## orthorhombic KSrNb$_{2}$O$_{6}$F (Immm)
r2SCAN meta-GGA results
lattice constant a: 3.863 angstrom
unit-cell parameter b: 7.688 angstrom
c lattice constant: 22.39 angstrom
expt.: a = 3.86, b = 7.693, c = 22.22 Å (298 K, diffraction, on the paper's own axes)

## monoclinic CaAl$_{2}$O$_{4}$ (monocalcium aluminate) (P2$_{1}$/m), niobium-on-calcium substitution ($\mathrm{Nb_{Ca}}$), 1 in 4
HSE06 hybrid DFT results
lattice constant a: 5.527 angstrom
unit-cell parameter b: 3.742 angstrom
c lattice constant: 7.042 angstrom
mean dopant–neighbour distance over the 7 closest atoms: 2.382 angstrom
atomic volume change ΔΩ/Ω$_{0}$: -1.077 %

## trigonal Pd-Au-Ag-Sn compound PdAu$_{3}$Ag$_{5}$Sn$_{3}$ (P3m1), copper-on-palladium substitution ($\mathrm{Cu_{Pd}}$), 1 in 4
r2SCAN meta-GGA results
lattice constant a: 3.113 angstrom
c lattice constant: 27.48 angstrom
mean dopant–neighbour distance over the 12 closest atoms: 2.921 angstrom
atomic volume change ΔΩ/Ω$_{0}$: -0.329 %

## orthorhombic ytterbium copper antimonide YbCuSb (Cmc2$_{1}$)
DFT (PBEsol) results
lattice constant a: 4.455 angstrom
unit-cell parameter b: 7.724 angstrom
c lattice constant: 7.215 angstrom

## monoclinic BaAuSbTe$_{3}$ (P2$_{1}$/m)
r2SCAN meta-GGA results
lattice constant a: 9.277 angstrom
unit-cell parameter b: 4.511 angstrom
c lattice constant: 9.939 angstrom
ρ: 6.866 g cm⁻³
mean distance to the closest neighbouring atom: 3.030 angstrom
lattice parameter β (conventional cell): 102.7 deg

## In3Ga2Al3As8 (P222), Sn substituting for In (site 2 of 3), 1 in 6
r2SCAN meta-GGA results
lattice constant a: 5.849 angstrom
unit-cell parameter b: 5.847 angstrom
c lattice constant: 11.73 angstrom
mean dopant–neighbour distance over the 4 closest atoms: 2.680 angstrom
atomic volume change ΔΩ/Ω$_{0}$: 1.033 %

## hexagonal Rb-Sn-Bi compound RbSnBi (P6$_{3}$mc), gallium-on-tin substitution ($\mathrm{Ga_{Sn}}$), 1 in 8
r2SCAN meta-GGA results
lattice constant a: 4.585 angstrom
c lattice constant: 13.49 angstrom
mean dopant–neighbour distance over the 3 closest atoms: 2.840 angstrom
atomic volume change ΔΩ/Ω$_{0}$: -0.704 %

## rhombohedral scandium zinc oxide Sc$_{2}$Zn$_{3}$O$_{6}$ (R3m), cadmium-on-zinc substitution ($\mathrm{Cd_{Zn}}$) (site 1 of 3), 1 in 9
r2SCAN meta-GGA results
lattice constant a: 3.345 angstrom
c lattice constant: 42.03 angstrom
mean dopant–neighbour distance over the 4 closest atoms: 2.204 angstrom
atomic volume change ΔΩ/Ω$_{0}$: 1.661 %